wurtzite ZnSe (P63mc) (+1% uniaxial strain along [0001]) was studied in DFT (PBEsol), where its cell volume per atom equals 22.4 A^3/atom. As measured, unstrained ZnSe (P63mc) has a volume of 22.39 Å³/atom (diffraction).